DFT results

formula, space group, case, experimental value, theory, remark, result
galena (PbS), -, -, "shear modulus = 31.9 GPa (galena, 298 K, isotropic average), Young's modulus = 70.2 GPa (300 K, from measured sound speeds, ultrasonic pulse-echo), C11 = 127 GPa (rock salt, 300 K), C12 = 29.8 GPa (cubic), C44 = 24.8 GPa (300 K)", rev-vdW-DF2, -, Hill shear modulus 31.69 GPa; Hill-averaged Young's modulus 80.14 GPa; elastic tensor component C11 140.7 GPa; elastic tensor component C12 14.75 GPa; elastic tensor component C44 19.25 GPa
InBNP, "P3m1, No. 156", -, -, PBE, -, Hill shear modulus 73.68 GPa; Hill-averaged Young's modulus 184.7 GPa; elastic tensor component C11 234.3 GPa; elastic tensor component C12 62.76 GPa; elastic tensor component C13 49.36 GPa; elastic tensor component C33 345.7 GPa
Ga2PAs, P-4m2, on the lattice of In2PAs, -, PBEsol, doubtful, Hill shear modulus 31.33 GPa; Hill-averaged Young's modulus 62.77 GPa; elastic tensor component C11 64.94 GPa; elastic tensor component C12 -4.63 GPa; elastic tensor component C13 2.64 GPa; elastic tensor component C33 57.82 GPa
HfTi2VSi8, "Pm, No. 6", -, -, PET-OMAD-S (machine-learned potential), -, "Hill shear modulus 92.79 GPa; Hill-averaged Young's modulus 227.1 GPa; Poisson's ratio (Hill) 0.224; isotropic aggregate VP 6.962 km s⁻¹; speed of sound (shear waves, polycrystal) 4.153 km s⁻¹; ΘD (elastic) 565.9 K"
ordered AlP0.5As0.5, "P-4m2, No. 115", -, -, LDA, -, Hill shear modulus 46.02 GPa; Hill-averaged Young's modulus 116.2 GPa; elastic tensor component C11 151.9 GPa; elastic tensor component C12 32.11 GPa; elastic tensor component C13 60.36 GPa
rutile MnF2, P42/mnm, -, "shear modulus = 29.99 GPa (rutile, 293 K, Hill average of single-crystal constants, pulse ultrasonic), ordered moment = 5 μB (rutile, for Mn), Poisson's ratio = 0.349 (rutile, 293 K, Hill average of single-crystal constants, pulse ultrasonic), longitudinal speed of sound = 5.779 km/s (rutile, 300 K, Hill average of single-crystal constants, pulse ultrasonic)", r2SCAN, -, Hill shear modulus 29.06 GPa; Hill-averaged Young's modulus 79.55 GPa; maximum site-projected spin moment 4.603 μ_B; Poisson's ratio (Hill) 0.369; isotropic aggregate VP 5.938 km s⁻¹
MgCdZn2O4, "Pm, No. 6", -, -, MACE-MPA-0 (machine-learned potential), -, "Hill shear modulus 32.26 GPa; Hill-averaged Young's modulus 88.01 GPa; Poisson's ratio (Hill) 0.364; isotropic aggregate VP 5.416 km s⁻¹; speed of sound (shear waves, polycrystal) 2.505 km s⁻¹; ΘD (elastic) 353.8 K"
MgO, Fm-3m, -, "shear modulus = 132 GPa (periclase, 298 K, polycrystalline average), Young's modulus = 310 GPa (ceramic, typical value), C11 = 289.2 GPa (single crystal, 298 K), C12 = 95.36 GPa, C44 = 151.4 GPa (NaCl type, single crystal)", PBE+SOC, -, Hill shear modulus 120.1 GPa; Hill-averaged Young's modulus 285.3 GPa; elastic tensor component C11 275.3 GPa; elastic tensor component C12 91.06 GPa; elastic tensor component C44 143.4 GPa
YNiBi, F-43m, on the lattice of YPtBi, -, PBEsol, -, Hill shear modulus 35.10 GPa; Hill-averaged Young's modulus 85.77 GPa; elastic tensor component C11 111.7 GPa; elastic tensor component C12 21.23 GPa; elastic tensor component C44 29.61 GPa; maximum site-projected spin moment 0.000 μ_B
ScRh3Co3P4, Pm, -, -, PET-OMat-S (machine-learned potential), -, Hill shear modulus 55.33 GPa; Hill-averaged Young's modulus 151.9 GPa
Mo2RuIrO8, "Cmmm, No. 65", -, -, SevenNet-0 (machine-learned potential), doubtful: it relaxed to a cell whose proportions differ from the given one's by over 8%, "Hill shear modulus 55.45 GPa; Hill-averaged Young's modulus 154.4 GPa; Poisson's ratio (Hill) 0.393; isotropic aggregate VP 6.505 km s⁻¹; speed of sound (shear waves, polycrystal) 2.737 km s⁻¹; ΘD (elastic) 408.7 K"
ScInAl2O6, "R3, No. 146", -, -, SevenNet-0 (machine-learned potential), -, Hill shear modulus 86.35 GPa; Hill-averaged Young's modulus 221.7 GPa; elastic tensor component C11 340.1 GPa; elastic tensor component C12 152.7 GPa; elastic tensor component C13 93.60 GPa; elastic tensor component C33 228.1 GPa
LuYZrTa, "Pmm2, No. 25", -, -, SevenNet-l3i5 (machine-learned potential), -, "Hill shear modulus 22.51 GPa; Hill-averaged Young's modulus 61.88 GPa; Poisson's ratio (Hill) 0.374; isotropic aggregate VP 3.537 km s⁻¹; speed of sound (shear waves, polycrystal) 1.584 km s⁻¹; ΘD (elastic) 182.4 K"
Fe2CoNi5, Pmmm, -, -, SevenNet-0 (machine-learned potential), -, "Hill shear modulus 52.08 GPa; Hill-averaged Young's modulus 141.6 GPa; Poisson's ratio (Hill) 0.360; isotropic aggregate VP 5.223 km s⁻¹; speed of sound (shear waves, polycrystal) 2.444 km s⁻¹; ΘD (elastic) 367.8 K"
ordered Si0.5Sn0.5, "P63/mmc, No. 194", -, -, PET-OMAD-S (machine-learned potential), -, Hill shear modulus 28.51 GPa; Hill-averaged Young's modulus 73.38 GPa; elastic tensor component C11 97.09 GPa; elastic tensor component C12 44.07 GPa; elastic tensor component C13 31.19 GPa; elastic tensor component C33 109.7 GPa
MoMn5Ir2, "Amm2, No. 38", -, -, MACE-MPA-0 (machine-learned potential), -, Hill shear modulus 77.65 GPa; Hill-averaged Young's modulus 191.6 GPa
Hg3Bi2, Pn-3m, -, -, PET-MAD-S 1.6 (machine-learned potential), -, Hill shear modulus 2.20 GPa; Hill-averaged Young's modulus 6.47 GPa; elastic tensor component C11 39.96 GPa; elastic tensor component C12 35.12 GPa; elastic tensor component C44 2.06 GPa
Cs4TlF5, "C2/m, No. 12", -, -, SevenNet-l3i5 (machine-learned potential), -, "Hill shear modulus 10.34 GPa; Hill-averaged Young's modulus 26.59 GPa; Poisson's ratio (Hill) 0.286; isotropic aggregate VP 2.620 km s⁻¹; speed of sound (shear waves, polycrystal) 1.435 km s⁻¹; ΘD (elastic) 157.8 K"
c-BP, -, -, "shear modulus = 136 GPa, Young's modulus = 362 GPa (polycrystal, nanoindentation), C11 = 315 GPa (zincblende), C12 = 100 GPa (293 K), C44 = 160 GPa (zincblende, 298 K, Brillouin scattering)", LDA, -, Hill shear modulus 161.7 GPa; Hill-averaged Young's modulus 367.9 GPa; elastic tensor component C11 341.3 GPa; elastic tensor component C12 82.94 GPa; elastic tensor component C44 188.0 GPa
GaAlAs2, P3m1, -, -, r2SCAN, -, Hill shear modulus 45.20 GPa; Hill-averaged Young's modulus 112.7 GPa; elastic tensor component C11 140.7 GPa; elastic tensor component C12 48.05 GPa; elastic tensor component C13 31.51 GPa
RuNiCuAl, "P4mm, No. 99", -, -, SevenNet-0 (machine-learned potential), doubtful: it relaxed to a cell whose proportions differ from the given one's by over 8%, Hill shear modulus 41.06 GPa; Hill-averaged Young's modulus 114.3 GPa; elastic tensor component C11 193.2 GPa; elastic tensor component C12 162.0 GPa; elastic tensor component C13 170.7 GPa; elastic tensor component C33 209.7 GPa
CdZn4SSe4, "R3m, No. 160", -, -, Stillinger-Weber (force field), -, Hill shear modulus 30.71 GPa; Hill-averaged Young's modulus 79.88 GPa; elastic tensor component C11 109.1 GPa; elastic tensor component C12 46.38 GPa; elastic tensor component C13 43.57 GPa; elastic tensor component C33 115.5 GPa
ordered MgS0.5Se0.5, "P-4m2, No. 115", -, -, RPBE, -, Hill shear modulus 19.62 GPa; Hill-averaged Young's modulus 51.72 GPa; elastic tensor component C11 79.75 GPa; elastic tensor component C12 23.98 GPa; elastic tensor component C13 39.41 GPa
Mg3PH3, "Pm-3m, No. 221", -, -, PET-OMat-S (machine-learned potential), -, Hill shear modulus 37.55 GPa; Hill-averaged Young's modulus 91.05 GPa; elastic tensor component C11 111.5 GPa; elastic tensor component C12 23.42 GPa; elastic tensor component C44 33.75 GPa
GaScO3, R32, -, -, PBEsol, -, Hill shear modulus 83.27 GPa; Hill-averaged Young's modulus 219.4 GPa; elastic tensor component C11 338.0 GPa; elastic tensor component C12 161.7 GPa; elastic tensor component C13 131.9 GPa
Nb2ZrO6, "Immm, No. 71", -, -, SevenNet-0 (machine-learned potential), -, "Hill shear modulus 64.32 GPa; Hill-averaged Young's modulus 174.6 GPa; Poisson's ratio (Hill) 0.357; isotropic aggregate VP 6.760 km s⁻¹; speed of sound (shear waves, polycrystal) 3.185 km s⁻¹; ΘD (elastic) 482.0 K"
ScGaAl2O6, R3, -, -, MACE-MPA-0 (machine-learned potential), -, Hill shear modulus 98.55 GPa; Hill-averaged Young's modulus 254.0 GPa; elastic tensor component C11 364.7 GPa; elastic tensor component C12 156.6 GPa; elastic tensor component C13 112.6 GPa; elastic tensor component C33 319.9 GPa
Ga3AlAs3Sb, "Pmm2, No. 25", -, -, PET-OMAD-S (machine-learned potential), -, Hill shear modulus 34.05 GPa; Hill-averaged Young's modulus 85.50 GPa
Ti, Im-3m, -, "shear modulus = 15.3 GPa (β (bcc), 1273 K, average computed from measured single-crystal constants); Ti (P63/mmc): Young's modulus = 103 GPa (298 K, wire), Poisson's ratio = 0.32 (298 K)", EAM (force field), doubtful: the cell is unstable against strain in DFT, Hill shear modulus 30.45 GPa; Hill-averaged Young's modulus 83.82 GPa; elastic tensor component C11 120.1 GPa; elastic tensor component C12 109.2 GPa; elastic tensor component C44 77.31 GPa; Poisson's ratio (Hill) 0.376
cubic BaTiO3, -, relaxed at 4 GPa from Pm-3m, "BaTiO3 (P4mm) at ambient pressure: shear modulus = 37 GPa (298 K); BaTiO3 (cubic, Pm-3m) at ambient pressure: Young's modulus = 120 GPa (ceramic, above Tc), C11 = 214 GPa, C12 = 140 GPa, C44 = 108 GPa (single crystal, paraelectric phase)", PBEsol, -, Hill shear modulus 124.3 GPa; Hill-averaged Young's modulus 308.4 GPa; elastic tensor component C11 351.5 GPa; elastic tensor component C12 121.5 GPa; elastic tensor component C44 130.9 GPa
Zn2HfSiO6, P21/c, -, -, SevenNet-0 (machine-learned potential), -, "Hill shear modulus 95.97 GPa; Hill-averaged Young's modulus 251.4 GPa; Poisson's ratio (Hill) 0.310; isotropic aggregate VP 6.955 km s⁻¹; speed of sound (shear waves, polycrystal) 3.652 km s⁻¹; ΘD (elastic) 564.4 K"
YSc2In2N5, Immm, -, -, SevenNet-0 (machine-learned potential), -, Hill shear modulus 86.00 GPa; Hill-averaged Young's modulus 221.7 GPa